When a two-dimensional (2D) nanosheet of hafnium oxide is calculated with PET-OMAD-S (machine-learned potential) (remark: without LO-TO splitting), the top optical phonon is 548 cm-1.

We ran MACE-MPA-0 (machine-learned potential) on Cs2Zn3N2Te in P6/mmm (remark: without LO-TO splitting) and found that its top optical phonon is 636 cm-1.

When ordered WS$_{0.5}$Se$_{1.5}$ in P3m1, no. 156 (+1.5% biaxial strain in (0001), no Poisson relaxation) is calculated with PBE+D3(BJ) (remark: without LO-TO splitting), the top optical phonon is 405 cm-1.

When ordered GaSe$_{0.5}$S$_{0.5}$ in R3m, no. 160 is calculated with PBE+D3(BJ) (remark: without LO-TO splitting), the top optical phonon is 332 cm-1. Experiment gives GaSe0.5S0.5 (alloy, layered hexagonal, P63/mmc) a highest zone-centre phonon of 340 cm⁻¹ (Raman spectroscopy).

We ran DFT-PBE on ZnCuO$_2$ in P$\bar{4}$m2, no. 115 (remark: without LO-TO splitting) and found that its top optical phonon is 487 cm-1.

When ordered Zn$_{0.5}$Hg$_{0.5}$Te in R3m, no. 160 (+2% biaxial strain in (0001), no Poisson relaxation) is calculated with DFT (LDA) (remark: without LO-TO splitting), the top optical phonon is 174 cm-1.

We ran MACE-MPA-0 (machine-learned potential) on AlCuNi in P3m1, no. 156 (remark: without LO-TO splitting) and found that its top optical phonon is 310 cm-1.

When cupric oxide in P4$_2$/mmc, no. 131 (-0.75% biaxial strain parallel to (001)) is calculated with DFT-PBE (remark: without LO-TO splitting), the top optical phonon is 518 cm-1. Experiment gives unstrained CuO (monoclinic tenorite, C2/c) a highest zone-centre phonon of 633.5 cm⁻¹ (powder, in situ Raman).